{"compound": "ZrSiC2", "space_group": "P3m1", "method": "DFT (PBE)", "remark": "doubtful: the gap is so narrow that the bands may be inverted", "electron effective mass [electron masses]": 0.58}
{"compound": "SiP", "system": "two-dimensional structure", "method": "PBE0@PBE", "theoretical smallest direct gap [eV]": 3.212}
{"compound": "VNbO4", "space_group": "Cmmm", "method": "DFT (PBE)", "magnetic moment [μB per atom]": 0.3}
{"compound": "Mn3Fe3Sn2", "space_group": "P-6m2", "system": "+1% biaxial strain in the (0001) plane", "method": "DFT (PBE)", "density of states within about 0.2 eV of the Fermi level [states/eV per atom]": 0.728, "spin polarisation near the Fermi level [%]": 30.18, "largest spin moment on one atom [μB]": 1.885}
{"compound": "ordered In0.125Ga0.625Al0.25N", "space_group": "I-4m2", "system": "+0.5% (001) biaxial strain", "method": "GLLB-SC", "theoretical band gap [eV]": 3.0}
{"compound": "Ta2CoCu", "space_group": "P4/mmm", "method": "EAM (force field)", "remark": "doubtful: it relaxed to a cell whose proportions differ from the given one's by over 8%", "shear modulus (Hill average) [GPa]": 42.10, "Young's modulus (Hill average) [GPa]": 114.3, "elastic constant C11 [GPa]": 186.2, "elastic constant C12 [GPa]": 90.00, "elastic constant C13 [GPa]": 180.3, "elastic constant C33 [GPa]": 265.1}
{"compound": "InBr", "space_group": "Cmcm", "method": "DFT (PBEsol)", "shear modulus (Hill average) [GPa]": 9.64, "Young's modulus (Hill average) [GPa]": 25.27}
{"compound": "SrPbNb2O6", "space_group": "P4/mmm", "method": "DFT (r2SCAN)", "density [g/cm³]": 7.216, "mean distance to the nearest neighbour [Å]": 2.185, "lattice constant a [Å]": 4.043, "lattice constant c [Å]": 8.118, "mean distance from the Nb site to its 6 nearest neighbours [Å]": 2.024}
{"compound": "Cu2PbPAs", "space_group": "P4mm", "method": "rSCAN", "theoretical band gap [eV]": 0.0}
{"compound": "Ga2Al2SiO8", "space_group": "C2/m", "method": "DFT (r2SCAN)", "static dielectric constant": 10}
{"compound": "fluorite-type NiSi2", "experiment": "formation enthalpy = -92.9 kJ/mol (298 K)", "method": "PET-OMat-S (machine-learned potential)", "formation energy [eV per atom]": -0.3}
{"compound": "ordered Hf0.5Ti0.5O2", "space_group": "C2/m", "system": "+1.2% (001) biaxial strain", "method": "DFT (PBEsol)", "mean in-plane stress, positive in tension [GPa]": 3.484}
{"compound": "ordered PbS0.5Se0.5", "space_group": "P3m1", "experiment": "PbS0.5Se0.5 (alloy, Fm-3m): band gap = 0.33 eV (300 K)", "method": "DFT (PBEsol)", "theoretical band gap [eV]": 1.1}
{"compound": "rutile MgF2", "space_group": "P42/mnm", "system": "-3.6% biaxial strain in the (001) plane, other dimensions held", "experiment": "unstrained MgF2 (P42/mnm): refractive index = 1.384 (middle of the visible), size of the birefringence = 0.012 (single crystal, green light, optically positive); unstrained MgF2 (rutile, P42/mnm): electronic permittivity = 1.9", "method": "DFT (PBEsol)", "mean electronic relative permittivity": 2.059, "long-wavelength refractive index (mean over directions)": 1.435, "birefringence (extraordinary less ordinary index)": 0.017}
{"compound": "Ba3ZrOsO7", "space_group": "I4mm", "system": "on the lattice of Sr3ZrOsO7", "method": "hybrid DFT (HSE06)", "remark": "doubtful: the run may have ended in a false, metastable or unconverged electronic or spin state", "largest spin moment on one atom [μB]": 0.453}
{"compound": "Pb3HfSn2O9", "space_group": "Cmmm", "method": "SevenNet-0 (machine-learned potential)", "remark": "without LO-TO splitting", "highest zone-center phonon [cm⁻¹]": 769}
{"compound": "SbPN2Cl4", "space_group": "Cm", "system": "in the BiPN2Cl4 lattice", "method": "PBE+D3(BJ)", "mean distance to the nearest neighbour [Å]": 1.929, "mean distance from the Sb site to its 2 nearest neighbours [Å]": 1.947}
{"compound": "InSbTe4", "space_group": "Cmmm", "method": "DFT (r2SCAN)", "formation energy [eV per atom]": 0.1}
{"compound": "Cr3Ru3P2", "space_group": "Pm", "method": "DFT (r2SCAN)", "density of states within about 0.2 eV of the Fermi level [states/eV per atom]": 0.799}
{"compound": "BaO", "space_group": "P4/nmm", "system": "in the PbO lattice", "method": "PBE+D3(BJ)", "lowest optical phonon at the zone centre (negative if imaginary) [cm⁻¹]": 116.9}
{"compound": "IrSn2", "space_group": "Fm-3m", "system": "under an applied pressure of 2 GPa", "method": "PET-OMat-S (machine-learned potential)", "remark": "without LO-TO splitting", "highest zone-center phonon [cm⁻¹]": 145}
{"compound": "HgZnNCl", "space_group": "P3m1", "system": "in the CdZnNCl lattice", "method": "PET-OMat-S+D3(BJ) (machine-learned potential)", "lowest optical phonon at the zone centre (negative if imaginary) [cm⁻¹]": 24.48}
{"compound": "ordered In0.125Ga0.875P0.625As0.375", "space_group": "Cm", "system": "-1% uniaxial deformation along [010]", "method": "DFT (PBE)", "longest distance from As to its first shell of neighbours [Å]": 2.506, "mean transverse strain [%]": 0.218}
{"compound": "Ta5VN6", "space_group": "P-6", "system": "+1% uniaxial deformation along [1-100]", "method": "PET-MAD-S 1.6 (machine-learned potential)", "volume [Å³ per atom]": 11}